DFT results

Rb2SrH2F2 (space group I4/mmm) was studied in r²SCAN+rVV10, where its ω_max(Γ) without LO-TO splitting equals 1006 1/cm, its position of the strongest IR band equals 263 1/cm, its ratio of strongest-line to total infrared intensity (I_max/I_tot) equals 58 %, its IR intensity of the strongest mode equals 3628 km/mol per formula unit and its total IR intensity per unit volume equals 38.57 km/mol per Å³.
Within r2SCAN, Ca2BN2I (space group R-3m) is found to have an ω_max(Γ) without LO-TO splitting of 1756 1/cm, a frequency of the most intense Raman mode in the 120–400 cm⁻¹ range of 327 1/cm, a scattering efficiency S of the strongest band at Raman shifts from 120 to 400 cm⁻¹ of 69.7 10⁻⁹ per cm and steradian, a combined scattering efficiency of all Raman peaks from 120 to 400 cm⁻¹ (longitudinal optical phonons omitted) of 80.2 10⁻⁹ per cm and steradian and a Raman area ratio A_peak/A_total (strongest peak within 120–400 cm⁻¹ over full spectrum) of 34 %.
NaPdH3 (space group Pm-3m) was studied in r2SCAN, where its ω_max(Γ) without LO-TO splitting equals 1377 1/cm, its frequency of the lowest-lying optical mode equals 172 1/cm and its ν(H) for oscillation in unison with its own images equals 1022 1/cm.
fluorite thoria was studied in r²SCAN+rVV10, where its ω_max(Γ) without LO-TO splitting equals 456 1/cm, its scattering efficiency S of the strongest band at Raman shifts from 120 to 400 cm⁻¹ equals 0.0 10⁻⁹ per cm and steradian and its combined scattering efficiency of all Raman peaks from 120 to 400 cm⁻¹ (longitudinal optical phonons omitted) equals 0.0 10⁻⁹ per cm and steradian. Experimentally, it has a highest zone-centre phonon of 465.7 cm⁻¹ (Raman).
Within r2SCAN, LaCd2Zn2 (space group I4/mmm) is found to have an ω_max(Γ) without LO-TO splitting of 204 1/cm, a frequency of the lowest-lying optical mode of 73 1/cm and a ν(La) for oscillation in unison with its own images of 79 1/cm.
Bi3SCl7 (space group P3m1) was studied in r²SCAN+rVV10, where its ω_max(Γ) without LO-TO splitting equals 270 1/cm, its scattering efficiency S of the strongest band at Raman shifts from 120 to 400 cm⁻¹ equals 312.9 10⁻⁹ per cm and steradian, its combined scattering efficiency of all Raman peaks from 120 to 400 cm⁻¹ (longitudinal optical phonons omitted) equals 967.8 10⁻⁹ per cm and steradian and its Raman area ratio A_peak/A_total (strongest peak within 120–400 cm⁻¹ over full spectrum) equals 17 %.
Within r²SCAN+rVV10, monoclinic potassium hexachlorostannate(IV) is found to have an ω_max(Γ) without LO-TO splitting of 316 1/cm, a frequency of the most intense Raman mode in the 120–400 cm⁻¹ range of 310 1/cm, a scattering efficiency S of the strongest band at Raman shifts from 120 to 400 cm⁻¹ of 393.6 10⁻⁹ per cm and steradian, a combined scattering efficiency of all Raman peaks from 120 to 400 cm⁻¹ (longitudinal optical phonons omitted) of 628.7 10⁻⁹ per cm and steradian and a Raman area ratio A_peak/A_total (strongest peak within 120–400 cm⁻¹ over full spectrum) of 61 %. In the lab, K2SnCl6 (Fm-3m) shows a highest zone-centre phonon of 322 cm⁻¹ (powder, Raman spectroscopy).
Li2PdPb (space group F-43m) was studied in r2SCAN, where its ω_max(Γ) without LO-TO splitting equals 347 1/cm, its frequency of the lowest-lying optical mode equals 119 1/cm and its root-mean-square vibrational frequency equals 221 1/cm.
Li2ScAl (space group Fm-3m) was studied in r2SCAN, where its ω_max(Γ) without LO-TO splitting equals 420 1/cm, its frequency of the lowest-lying optical mode equals 216 1/cm and its root-mean-square vibrational frequency equals 308 1/cm.
Li5SrIr2 (space group P4/mmm) was studied in r2SCAN, where its ω_max(Γ) without LO-TO splitting equals 410 1/cm and its frequency of the lowest-lying optical mode equals -21 1/cm.
Within r2SCAN, RbKCoH5 (space group Pmmm) is found to have an ω_max(Γ) without LO-TO splitting of 1780 1/cm, a position of the strongest IR band of 862 1/cm, a ratio of strongest-line to total infrared intensity (I_max/I_tot) of 34 %, an IR intensity of the strongest mode of 4239 km/mol per formula unit and a total IR intensity per unit volume of 103.82 km/mol per Å³.
CaPd2As2 (space group I4/mmm) was studied in r2SCAN, where its ω_max(Γ) without LO-TO splitting equals 242 1/cm, its frequency of the lowest-lying optical mode equals 41 1/cm and its ν(Ca) for oscillation in unison with its own images equals 137 1/cm.
Within r²SCAN+rVV10, BaSiC (space group P4/nmm) is found to have an ω_max(Γ) without LO-TO splitting of 1056 1/cm, a position of the strongest IR band of 242 1/cm, a ratio of strongest-line to total infrared intensity (I_max/I_tot) of 68 %, an IR intensity of the strongest mode of 1129 km/mol per formula unit and a total IR intensity per unit volume of 20.70 km/mol per Å³.
Within r²SCAN+rVV10, TiSnO4 (space group Pc) is found to have an ω_max(Γ) without LO-TO splitting of 808 1/cm, a frequency of the most intense Raman mode in the 120–400 cm⁻¹ range of 276 1/cm, a scattering efficiency S of the strongest band at Raman shifts from 120 to 400 cm⁻¹ of 504.2 10⁻⁹ per cm and steradian, a combined scattering efficiency of all Raman peaks from 120 to 400 cm⁻¹ (longitudinal optical phonons omitted) of 2409.4 10⁻⁹ per cm and steradian and a Raman area ratio A_peak/A_total (strongest peak within 120–400 cm⁻¹ over full spectrum) of 12 %.
Within r2SCAN, CsSb(PO4)2 (space group R-3) is found to have an ω_max(Γ) without LO-TO splitting of 1278 1/cm, a frequency of the most intense Raman mode in the 120–400 cm⁻¹ range of 377 1/cm, a scattering efficiency S of the strongest band at Raman shifts from 120 to 400 cm⁻¹ of 246.1 10⁻⁹ per cm and steradian, a combined scattering efficiency of all Raman peaks from 120 to 400 cm⁻¹ (longitudinal optical phonons omitted) of 318.3 10⁻⁹ per cm and steradian and a Raman area ratio A_peak/A_total (strongest peak within 120–400 cm⁻¹ over full spectrum) of 56 %.
Within r2SCAN, L21 Fe2TiGe is found to have an ω_max(Γ) without LO-TO splitting of 306 1/cm, a frequency of the lowest-lying optical mode of 247 1/cm and a root-mean-square vibrational frequency of 244 1/cm.
Within r²SCAN+rVV10, SiOI2 (space group C2) is found to have an ω_max(Γ) without LO-TO splitting of 1064 1/cm, a frequency of the most intense Raman mode in the 120–400 cm⁻¹ range of 178 1/cm, a scattering efficiency S of the strongest band at Raman shifts from 120 to 400 cm⁻¹ of 386.9 10⁻⁹ per cm and steradian, a combined scattering efficiency of all Raman peaks from 120 to 400 cm⁻¹ (longitudinal optical phonons omitted) of 454.7 10⁻⁹ per cm and steradian and a Raman area ratio A_peak/A_total (strongest peak within 120–400 cm⁻¹ over full spectrum) of 35 %.
Within r2SCAN, ThB6 (thorium hexaboride) (space group Pm-3m) is found to have an ω_max(Γ) without LO-TO splitting of 1325 1/cm, a frequency of the lowest-lying optical mode of 180 1/cm and a root-mean-square vibrational frequency of 678 1/cm.
Within r2SCAN, CaY2Ge (space group R-3m) is found to have an ω_max(Γ) without LO-TO splitting of 189 1/cm, a frequency of the lowest-lying optical mode of 55 1/cm and a ν(Ca) for oscillation in unison with its own images of 75 1/cm.
tetragonal LaVO4 (space group I41/amd) was studied in r2SCAN, where its ω_max(Γ) without LO-TO splitting equals 883 1/cm, its frequency of the most intense Raman mode in the 120–400 cm⁻¹ range equals 375 1/cm, its scattering efficiency S of the strongest band at Raman shifts from 120 to 400 cm⁻¹ equals 286.2 10⁻⁹ per cm and steradian, its combined scattering efficiency of all Raman peaks from 120 to 400 cm⁻¹ (longitudinal optical phonons omitted) equals 548.1 10⁻⁹ per cm and steradian and its Raman area ratio A_peak/A_total (strongest peak within 120–400 cm⁻¹ over full spectrum) equals 26 %. In experiments on LaVO4 (monazite, P21/c), the highest zone-centre phonon is 881 cm⁻¹ (infrared).
Rb3Al4SbBr12 (space group I23) was studied in r²SCAN+rVV10, where its ω_max(Γ) without LO-TO splitting equals 398 1/cm, its frequency of the most intense Raman mode in the 120–400 cm⁻¹ range equals 173 1/cm, its scattering efficiency S of the strongest band at Raman shifts from 120 to 400 cm⁻¹ equals 258.6 10⁻⁹ per cm and steradian, its combined scattering efficiency of all Raman peaks from 120 to 400 cm⁻¹ (longitudinal optical phonons omitted) equals 278.2 10⁻⁹ per cm and steradian and its Raman area ratio A_peak/A_total (strongest peak within 120–400 cm⁻¹ over full spectrum) equals 43 %.
Within r2SCAN, RbClO4 (rubidium perchlorate) (space group Pnma) is found to have an ω_max(Γ) without LO-TO splitting of 1186 1/cm, a frequency of the most intense Raman mode in the 700–1400 cm⁻¹ range of 947 1/cm, a scattering efficiency S of the strongest band at Raman shifts from 700 to 1400 cm⁻¹ of 80.5 10⁻⁹ per cm and steradian, a combined scattering efficiency of all Raman peaks from 700 to 1400 cm⁻¹ (longitudinal optical phonons omitted) of 99.5 10⁻⁹ per cm and steradian and a Raman area ratio A_peak/A_total (strongest peak within 700–1400 cm⁻¹ over full spectrum) of 53 %.
Within r²SCAN+rVV10, SiS2 (space group P21/c) is found to have an ω_max(Γ) without LO-TO splitting of 603 1/cm, a frequency of the most intense Raman mode in the 120–400 cm⁻¹ range of 148 1/cm, a scattering efficiency S of the strongest band at Raman shifts from 120 to 400 cm⁻¹ of 204.8 10⁻⁹ per cm and steradian, a combined scattering efficiency of all Raman peaks from 120 to 400 cm⁻¹ (longitudinal optical phonons omitted) of 691.6 10⁻⁹ per cm and steradian and a Raman area ratio A_peak/A_total (strongest peak within 120–400 cm⁻¹ over full spectrum) of 12 %. When SiS2 (bulk chain structure of edge-sharing tetrahedra, Ibam) is measured, the highest zone-centre phonon is 630 cm⁻¹ (Raman).
TiTaH3 (space group Cmmm) was studied in r2SCAN, where its ω_max(Γ) without LO-TO splitting equals 1434 1/cm, its frequency of the lowest-lying optical mode equals 141 1/cm and its ν(H) for oscillation in unison with its own images equals 1293 1/cm.
Within r2SCAN, LiLaTi2O6 (space group Cmmm) is found to have an ω_max(Γ) without LO-TO splitting of 845 1/cm.
RbCd4Sb3 (space group P4/mmm) was studied in r²SCAN+rVV10, where its ω_max(Γ) without LO-TO splitting equals 154 1/cm and its frequency of the lowest-lying optical mode equals -16 1/cm.
Within r2SCAN, HfRuH3 (space group Cmcm) is found to have an ω_max(Γ) without LO-TO splitting of 1785 1/cm, a frequency of the lowest-lying optical mode of 87 1/cm and a ν(H) for oscillation in unison with its own images of 1147 1/cm.
LuNiGa2 (space group Cmcm) was studied in r2SCAN, where its ω_max(Γ) without LO-TO splitting equals 237 1/cm, its frequency of the lowest-lying optical mode equals 88 1/cm and its ν(Lu) for oscillation in unison with its own images equals 107 1/cm.
Within r2SCAN, LaNbO4 (space group I41/amd) is found to have an ω_max(Γ) without LO-TO splitting of 876 1/cm, a frequency of the most intense Raman mode in the 120–400 cm⁻¹ range of 315 1/cm, a scattering efficiency S of the strongest band at Raman shifts from 120 to 400 cm⁻¹ of 247.7 10⁻⁹ per cm and steradian, a combined scattering efficiency of all Raman peaks from 120 to 400 cm⁻¹ (longitudinal optical phonons omitted) of 469.4 10⁻⁹ per cm and steradian and a Raman area ratio A_peak/A_total (strongest peak within 120–400 cm⁻¹ over full spectrum) of 30 %. Experiment gives LaNbO4 (C2/c) a highest zone-centre phonon of 803 cm⁻¹ (at room temperature, by Raman spectroscopy, on a polycrystal).
SrY4As4 (space group I4/mmm) was studied in r²SCAN+rVV10, where its ω_max(Γ) without LO-TO splitting equals 213 1/cm, its frequency of the lowest-lying optical mode equals 43 1/cm and its ν(Sr) for oscillation in unison with its own images equals 84 1/cm.
Na2WO4 (space group Fd-3m) was studied in r2SCAN, where its ω_max(Γ) without LO-TO splitting equals 942 1/cm, its frequency of the most intense Raman mode in the 700–1400 cm⁻¹ range equals 942 1/cm, its scattering efficiency S of the strongest band at Raman shifts from 700 to 1400 cm⁻¹ equals 91.8 10⁻⁹ per cm and steradian, its combined scattering efficiency of all Raman peaks from 700 to 1400 cm⁻¹ (longitudinal optical phonons omitted) equals 110.1 10⁻⁹ per cm and steradian and its Raman area ratio A_peak/A_total (strongest peak within 700–1400 cm⁻¹ over full spectrum) equals 47 %. Measurements on Na2WO4 (Fd-3m) find a highest zone-centre phonon of 925 cm⁻¹ (cubic spinel, powder, 300 K, Raman spectroscopy).
Within r2SCAN, RbOs2P2 (space group I4/mmm) is found to have an ω_max(Γ) without LO-TO splitting of 353 1/cm, a frequency of the lowest-lying optical mode of 69 1/cm and a ν(Rb) for oscillation in unison with its own images of 73 1/cm.